La2SbH3 in #164 | r2SCANh | magnetic moment: 0.00 μ_B/atom
K2IBr in #225 | hybrid DFT (HSE06) | theoretical energy gap: 4.85 eV
CoSnF6 in #148 | DFT (PBE) | magnetic moment: 0.00 μ_B/atom
LiCuFeF6 in #102 | DFT (PBE) | V/N: 11.5 Å³ per atom
Ba2MnCu3Sb4 in #115 | DFT (PBE) | V/N: 25.3 Å³ per atom
Na3BN2 in #136 | DFT (PBE) | V/N: 14.2 Å³ per atom; vs measured: Na3BN2 (P21/c): volume 13.87 Å³/atom (diffraction)
Cr3WO8 in #71 | r2SCAN+U | maximum magnetic moment on an individual atom: 2.29 μB | Js: 0.76 T | Fermi-level spin polarization magnitude: 100 % | energy of the lowest non-ferromagnetic order relative to the ferromagnetic state: 5 meV per magnetic atom
AlCmO3 in #62 | DFT (r2SCAN) | enthalpy of formation: -3.47 eV/atom
C49 TiGe2 | DFT (PBE) | bulk elastic modulus: 106 GPa
Li3Ac3P4 in #166 | hybrid DFT (HSE06) | theoretical direct gap Eg^dir: 0.99 eV
MnRu2O6 in #136 | r2SCAN+U | enthalpy of formation: -1.46 eV/atom
Cu3ICl2 in #119 | hybrid DFT (HSE06) | theoretical energy gap: 2.37 eV
CaPtTeO6 in #149 | r2SCAN+rVV10 | density ρ: 6.56 g/cc | energy above the convex hull of competing phases: -47 meV per atom | cohesive energy Ec: 4.72 eV/atom
La2Fe2P2N in #12 | DFT (r2SCAN) | enthalpy of formation: -1.11 eV/atom
LuRhIn5 in P4/mmm | DFT (r2SCAN) | density ρ: 9.05 g/cc | energy above the convex hull of competing phases: -15 meV per atom | cohesive energy Ec: 3.58 eV/atom | total DOS at the Fermi energy: 0.31 per eV per atom
MnCoSi2 in #31 | DFT (PBE) | V/N: 12.0 Å³ per atom
K2MnTiSe4 in #82 | DFT (r2SCAN) | maximum magnetic moment on an individual atom: 4.24 μB | Js: 0.00 T | energy of the lowest non-ferromagnetic order relative to the ferromagnetic state: -4 meV per magnetic atom
Rb2V4O9 in #5 | DFT (r2SCAN) | magnetic moment: 0.00 μ_B/atom
EuNbO3 in Imma | DFT (r2SCAN) (remark: the magnetic order is undecided) | magnetic moment: 1.36 μ_B/atom
TiNb4Si3 in #140 | DFT (r2SCAN) | V/N: 15.8 Å³ per atom
TlFeO2 in #122 | hybrid DFT (HSE06) | theoretical direct gap Eg^dir: 3.32 eV | density ρ: 7.25 g/cc
Tl3BrF2 in Cmcm | HSEsol | theoretical energy gap: 3.88 eV
BaSrTh2O6 in P21/m | DFT (r2SCAN) | magnetic moment: 0.00 μ_B/atom
CrF2 in #139 | DFT (r2SCAN) | density ρ: 0.64 g/cc | energy above the convex hull of competing phases: 242 meV per atom | cohesive energy Ec: 4.27 eV/atom; vs measured: CrF2 (P21/c): density 3.79 g/cm³ (298 K), cohesive energy 4.75 eV per atom (heats of formation)
ZrPtCuIn in F-43m | DFT (r2SCAN) | magnetic moment: 0.00 μ_B/atom
HgIn2S4 in #227 | r2SCAN+rVV10 | enthalpy of formation: -0.65 eV/atom
CsSrYBr6 in #7 | hybrid DFT (HSE06) | theoretical direct gap Eg^dir: 5.32 eV
KSnAs in P63mc | HSEsol | theoretical direct gap Eg^dir: 0.95 eV | density ρ: 4.20 g/cc | energy above the convex hull of competing phases: -49 meV per atom
LiCa2RhN2 in #47 | DFT (r2SCAN) | magnetic moment: 0.00 μ_B/atom
Na2PtAs2 in #63 | DFT (r2SCAN) | density ρ: 5.79 g/cc | cohesive energy Ec: 3.24 eV/atom | total DOS at the Fermi energy: 0.238 per eV per atom
Li5Hg2As3Se12 in #82, ion: Li, by: vacancy, directions: 1 | a learned potential (on structures that it relaxed and DFT didn't) | activation energy for lithium migration by the vacancy mechanism along the most favourable path, from a machine-learned interatomic potential: 0.33 eV
Cs3LiSn4 in #63 | r2SCAN with spin-orbit coupling | valence-band-edge spin splitting calculated with r²SCAN: 0.000 meV | αR (VBM, r2SCAN): 0.00 eV Å | r²SCAN spin-splitting energy ΔE at the CBM: 0.000 meV | r2SCAN Rashba coefficient αR at the CBM: 0.00 eV Å | valley splitting Δv of the valence band edge at the r²SCAN level: 0.000 meV